Crystal & Symmetry & System & Theory & Remark & Result & experiment \\
\hline
PbHgS2 & P3m1 & at 2 GPa & SCAN & - & harmonic average of the effective mass of holes over crystal directions 0.640 m₀ & - \\
MgCo6GaC2 & Fm-3m & -1.5% uniaxial strain along [111] & DFT (PBEsol) & - & cell parameter a 7.398 angstrom; ρ_calc 7.740 g cm⁻³; ⟨d_NN⟩ 1.999 angstrom; smallest first-neighbour distance of cobalt 1.849 angstrom; maximum first-shell Co–neighbour separation r_max 1.850 angstrom; avg. transverse strain ε_T 0.492 % & - \\
FeNb2S6 & Cc, No. 9 & - & PET-OMat-S (machine-learned potential) & doubtful: it includes the strain energy of another functional's geometry & total energy minus that of the Cm configuration in which 67% of pairs are unlike 8.560 meV per atom & - \\
IrBiS & P2_13, No. 198 & -3.6% uniaxial strain along [001], other dimensions held & r2SCAN+D3(BJ)+SOC & doubtful & harmonic average of the effective mass of holes over crystal directions 0.376 m₀ & - \\
TaSi6C3Ge4 & R3m, No. 160 & - & GFN1-xTB (tight binding) & - & density of states within about 0.4 eV of the Fermi energy 0.367 states/eV per atom & - \\
MnRh2S4 & Fd-3m, No. 227 & - & DD-r2SCANH & - & calculated minimum direct energy gap 1.311 eV; maximum spin magnetic moment on a single atom 4.276 μB & - \\
Sc3AlO6 & R3, No. 146 & - & hybrid DFT (HSE06) & - & calculated band gap 6.2 eV & - \\
Ba5Si & P4/mmm, No. 123 & - & DFT (PBEsol) & - & ΔH_f -0.1 eV/atom & - \\
La3Co2NiSn3 & P-62m & - & DFT (LDA) & - & ΔH_f -0.6 eV/atom & - \\
silicon telluride & P-31m, No. 162 & - & hybrid DFT (HSE06) & - & density of states within about 0.2 eV of the Fermi energy 0.315 states/eV per atom & - \\
Co2Pt2PdNi & P4mm & +0.75% biaxial strain in the (001) plane & AM05 & - & magnetic moment per atom 0.9 μ_B/atom & - \\
CuC2N3 & Cmcm & +3.6% shear strain between [001] and [100] & PBEsol+D3(BJ) & - & electron effective mass m* 0.33 m₀ & - \\
Ag3BiSe4 & Pc & - & hybrid DFT (HSE06) & - & density of states within about 0.4 eV of the Fermi energy 0.477 states/eV per atom & - \\
BaAl2HfO6 & P4/mmm & - & DFT (r2SCAN) & - & ΔH_f -3.2 eV/atom & - \\
Ba2BiTaO6 & C2/m & -3% uniaxial strain along [010] & PBE0 & - & calculated band gap 4.0 eV & Ba2BiTaO6 (R-3): band gap = 3.2 eV (film, 40 nm, optical absorption) \\
La2WO6 & Pmn21 & -2.25% biaxial strain in the (001) plane, other dimensions held & optB88-vdW & - & calculated band gap 3.0 eV & - \\